Computed values

MoWO6 [Pmm2, #25], +1.2% equibiaxial strain in (001); PET-OMat-S (machine-learned potential); volume: 14.5 Å³ per atom
Pt3Co3Fe2 [Pmmm, #47]; EAM (force field); volume: 12.4 Å³ per atom
Ti2VCN2 [C2/m], C2/m order; PET-MAD-S 1.6 (machine-learned potential); volume: 9.4 Å³ per atom
Ti2SiGe [Pmmm], +2% biaxial strain in the (001) plane; DFT-LDA; volume: 14.7 Å³ per atom
SnAs2Se4 [I-4m2, #119]; GGA-PBEsol; volume: 23.9 Å³ per atom
AlIn4PAs4 [Cm, #8], -3% equibiaxial strain in (010); r²SCAN; volume: 25.6 Å³ per atom
FeP2F12 [I-42d, #122]; PBE+U; volume: 13.5 Å³ per atom
4H-zinc monosulfide, +0.75% equibiaxial strain in (0001); DFT-LDA; volume: 18.9 Å³ per atom [experimental value: unstrained ZnS (4-layer polytype, P63mc): volume = 19.81 Å³/atom (diffraction)]